Calculated properties

formula	space group	system	measured	functional	remark	formation energy per atom [eV per atom]
WVSi	I4mm	-	-	GGA-PBE	-	-0.21
HAlO2	Cmc21	-	formation enthalpy -994.2 kJ/mol (powder, 298 K, high-temperature oxide-melt drop solution calorimetry)	revPBE	doubtful: it includes the strain energy of another functional's geometry	-2.14
BaGa<sub>8</sub>Sc	C2/m	-	-	SCAN	doubtful: it includes the strain energy of another functional's geometry	-0.38
B<sub>2</sub>CoFe	Pmc2<sub>1</sub>	-	-	DFT-LDA	doubtful: it includes the strain energy of another functional's geometry	-0.49
Cr<sub>2</sub>Ga	I4/mmm	-	-	SevenNet-l3i5 (machine-learned potential)	-	-0.09
Fe2PtNi	Cmmm	-	-	GGA-PBEsol	doubtful: it includes the strain energy of another functional's geometry	-0.11
Pb3BiSb5Te12	-	sheet	-	PET-OMat-S (machine-learned potential)	-	-0.21
ErFeGd<sub>2</sub>Si<sub>3</sub>	Cmcm	-	-	PBE+U	-	-0.65
hexagonal In2GaAlSe6	No. 187	-	-	r²SCAN	-	-0.61
In<sub>2</sub>LiRh	Fm-3m	-	-	PET-OMat-S (machine-learned potential)	-	-0.42
GeSn<sub>2</sub>Te<sub>3</sub>	P-3m1	-	-	PET-OMAD-S (machine-learned potential)	-	-0.23
hexagonal La2O3	P-3m1	-	formation enthalpy -1795 kJ/mol	r²SCAN	-	-3.69